CdZn₃S₂Se₂ (space group Cmm2, No. 35) (ε_biax = +2.4% in the (100) plane) was studied in PBE, where its unit-cell edge length a equals 7.903 Å, its unit-cell parameter b equals 8.278 Å, its lattice parameter c equals 5.838 Å, its calculated density equals 4.613 g/cm^3, its average nearest-neighbor distance ⟨dNN⟩ equals 2.453 Å and its minimum distance from Zn to its nearest neighbors equals 2.402 Å.
In experiments on unstrained GaN (P63mc), the volume is 11.52 Å³/atom (diffraction). Within PBE, B1 gallium nitride (ε_[111] = +0.8%, uniaxial) is found to have a V/N of 9.8 Å³/atom.
Within PBEsol, the lithium cobalt manganese nitride Li₆CoMnN₄ (space group I222, No. 23) (ε_biax = +0.75% in the (001) plane) (remark: doubtful) is found to have a V/N of 8.7 Å³/atom.
Within PBE, the lithium indium tin oxide LiInSn₂O₆ (space group Pmm2, No. 25) (ε_biax = -1.5% in the (001) plane) is found to have a computed bandgap energy of 1.04 eV.
the thallium tantalum oxide TlTaO₄ (space group Cmc2₁, No. 36) (ε_biax = +1.6% in the (001) plane) was studied in HSE06@PBE, where its computed direct band gap equals 1.878 eV.
Within PBEsol, the indium aluminum oxide InAlO₃ (space group R3c, No. 161) (ε_[11̄00] = +1.5%, uniaxial) is found to have an average Poisson strain of -0.439 %.
half-Heusler YNiBi (space group F-43m) was studied in PBE, where its Voigt–Reuss–Hill shear modulus equals 48.82 GPa, its Young's modulus (Voigt–Reuss–Hill average) equals 121.7 GPa, its C11 equals 162.3 GPa, its C12 equals 38.67 GPa and its C44 equals 41.66 GPa.
Within HSE06@PBE, Cs2Pt3S2Se2 (space group Fmm2) is found to have a computed direct band gap of 2.516 eV.
Within PBEsol, AgRu3Si2 (space group P6/mmm) is found to have a magnetization M of 0.32 Bohr magnetons per atom.
A sheet of HSnPSe3 was studied in LAK, where its computed direct band gap equals 1.840 eV.
the lead zirconium ruthenium oxide Pb₂ZrRuO₆ (space group Fm3̄m, No. 225) was studied in PBEsol, where its formation energy from the elements equals -1.81 eV/atom.
Within PBE, Ti3Ta3Al2C4 (space group P-3m1) (-1.6% biaxial strain in the (11-20) plane) is found to have an electronic density of states near the Fermi level (within about 0.4 eV) of 0.289 states/eV per atom, a strain energy of 9.445 meV/atom and an average in-plane stress (σxx + σyy)/2 (tensile > 0) of -6.986 GPa.